{"compound": "ordered W₀.₅Mo₀.₅Te₂", "space_group": "P6̄m2, no. 187", "method": "rev-vdW-DF2", "lattice constant a [Å]": 3.535, "lattice constant c [Å]": 14.09, "density [g/cm³]": 8.606, "mean distance to the nearest neighbour [Å]": 2.734}
{"compound": "LaPd₂Al₃", "space_group": "P6/mmm, no. 191", "method": "MACE-MPA-0 (machine-learned potential)", "elastic constant C44 [GPa]": 54.52, "Poisson's ratio (Hill average)": 0.281, "longitudinal speed of sound in a polycrystal [km/s]": 4.950, "transverse speed of sound in a polycrystal [km/s]": 2.731, "elastic Debye temperature [K]": 339.3}
{"compound": "tribarium tungstate", "space_group": "R3̄, no. 148", "method": "PET-MAD-S 1.6+D3(BJ) (machine-learned potential)", "elastic constant C44 [GPa]": 20.10, "Poisson's ratio (Hill average)": 0.376, "longitudinal speed of sound in a polycrystal [km/s]": 4.508, "transverse speed of sound in a polycrystal [km/s]": 2.011, "elastic Debye temperature [K]": 256.7}
{"compound": "BaPbGe₂O₆", "space_group": "P4/mmm, no. 123", "method": "PBE", "energy of formation [eV per atom]": -1.61}
{"compound": "CuPt-ordered InP₀.₅As₀.₅", "system": "(0001)-plane biaxial strain: -1%", "method": "r²SCAN", "calculated smallest direct gap [eV]": 0.592}
{"compound": "NaCl-type indium monotelluride", "system": "(001)-plane biaxial strain: +1%", "method": "SevenNet-0 (machine-learned potential)", "energy relative to the unstrained cell [meV/atom]": 1.243, "mean in-plane stress, positive in tension [GPa]": 0.634}
{"compound": "AlB2-type YB2", "space_group": "P6/mmm", "method": "PW91", "density of states within about 0.2 eV of the Fermi level [states/eV per atom]": 0.321, "mean Fermi velocity [10⁵ m/s]": 6.042}
{"compound": "W2MoReS8", "space_group": "Pmm2", "system": "+1.5% biaxial strain in the (010) plane", "method": "PBE+D3(BJ)", "calculated band gap [eV]": 0.00}
{"compound": "RuWO5", "space_group": "Amm2", "system": "+0.75% biaxial strain in the (010) plane", "method": "PBE", "density of states within about 0.2 eV of the Fermi level [states/eV per atom]": 0.265}
{"compound": "tin(IV) selenide", "space_group": "Fd3̄m, no. 227", "method": "PET-OMat-S (machine-learned potential)", "lowest optical phonon at the zone centre (negative if imaginary) [cm⁻¹]": 48.76}
{"compound": "TlAlF4", "space_group": "P4/mmm", "system": "+1.5% uniaxial strain along [001]", "method": "r²SCAN", "calculated band gap [eV]": 4.71}
{"compound": "CaMg₂Bi₂", "space_group": "P3̄m1, no. 164", "method": "r²SCAN", "elastic constant C33 [GPa]": 66.01, "elastic constant C44 [GPa]": 26.30, "Poisson's ratio (Hill average)": 0.222, "longitudinal speed of sound in a polycrystal [km/s]": 3.591, "transverse speed of sound in a polycrystal [km/s]": 2.147, "elastic Debye temperature [K]": 226.9}
{"compound": "In4P3Sb", "space_group": "R3m", "method": "PET-OMAD-S (machine-learned potential)", "energy of formation [eV per atom]": -0.13}
{"compound": "cubic barium chloride", "method": "PET-MAD-S 1.6 (machine-learned potential)", "longitudinal speed of sound in a polycrystal [km/s]": 3.695, "transverse speed of sound in a polycrystal [km/s]": 1.888, "elastic Debye temperature [K]": 196.4}
{"compound": "ordered SnS₀.₇₅Se₀.₅Te₀.₇₅", "space_group": "Pm, no. 6", "method": "r²SCAN", "calculated band gap [eV]": 0.00}
{"compound": "ScInO3", "space_group": "R3c", "method": "PBE", "remark": "doubtful: it includes the strain energy of another functional's geometry", "energy of formation [eV per atom]": -2.51}
{"compound": "Mg₂PI", "space_group": "P3m1, no. 156", "method": "PBEsol", "density [g/cm³]": 2.888, "mean distance to the nearest neighbour [Å]": 2.544, "lattice constant a [Å]": 4.308, "lattice constant c [Å]": 7.388, "mean distance from the Mg site to its first shell of neighbours [Å]": 2.465}
{"compound": "LaB₂", "space_group": "I4/mmm, no. 139", "system": "lattice fixed to that of LaC₂", "method": "r²SCAN", "remark": "without LO-TO splitting", "top optical phonon [cm⁻¹]": 1163}
{"compound": "LN", "space_group": "C2/m, no. 12", "observed": "LiNbO3 (R3c): volume 10.63 Å³/atom (293 K, diffraction)", "method": "CHGNet 0.3.0+D3(BJ) (machine-learned potential)", "volume [Å³ per atom]": 11.9}
{"compound": "PbTiBr₆", "system": "two-dimensional crystal, uniaxial strain of +1.6% parallel to the shortest primitive vector", "method": "PBE", "ionization potential [eV]": 6.57}
{"compound": "Ga₃SbAs₂", "space_group": "P3m1, no. 156", "method": "PET-OMat-S (machine-learned potential)", "volume [Å³ per atom]": 25.9}
{"compound": "θ-tantalum mononitride", "space_group": "P6̄m2, no. 187", "method": "r2SCAN+rVV10", "density of states within about 0.2 eV of the Fermi level [states/eV per atom]": 0.028}
{"compound": "SnGeS2Se2", "system": "sheet, +1% uniaxial strain along a shortest lattice vector", "method": "MS2", "electron affinity [eV]": 5.58}
{"compound": "MnCuF₄", "space_group": "Cmmm, no. 65", "method": "LDA", "density of states within about 0.2 eV of the Fermi level [states/eV per atom]": 0.438, "spin polarisation near the Fermi level [%]": 99.99, "largest spin moment on one atom [μB]": 4.022}